Computed values

evGW@r2SCAN predicts that monoclinic Ni2Pt3Ti5Ge5 (space group C2) has a calculated VBM–CBM gap of 1.02 eV.
r2SCAN+D3(BJ)-ATM predicts that C18H18Br2N2O2 (space group P-1) (at 2 GPa) has a mean atomic volume of 9.0 Å^3/atom. In the lab, C18H18Br2N2O2 (P-1) at ambient pressure shows a volume of 10.70 Å³/atom (296 K, diffraction).
r2SCAN meta-GGA predicts that orthorhombic GaSc3 (space group Immm) has a density of 3.924 g cm⁻³, a nearest-neighbor distance averaged over all atoms of 2.876 Å, a lattice parameter along the a axis of 3.509 Å, a b of 4.781 Å, a lattice parameter c of 10.32 Å and a d_min(Ga–any atom) of 2.847 Å.
HSE06+D3(BJ) predicts that triclinic C6Al2Cl10N2S4 (space group P-1) (at 2 GPa) has a calculated direct band gap of 1.526 eV.
r2SCAN meta-GGA gives Ba2Ag4InGe3 (space group P-4m2) a formation energy of -0.31 eV per atom.
WC gives tetragonal PbNa2SiSe4 (space group I-42m) a mean atomic volume of 30.8 Å^3/atom.
GGA-PBEsol predicts that Ba3GeO (space group Pnma) (+2.4% shear strain between [001] and [100]) has a calculated direct band gap of 0.220 eV. When Ba3GeO (Pnma) is measured, the optical gap is 0.58 eV (at an unstated temperature, by diffuse reflectance, on a polycrystal).
r2SCAN+rVV10 gives monoclinic C18H10Cl2N2O4 (space group P2_1/c) a formation energy of -0.21 eV per atom.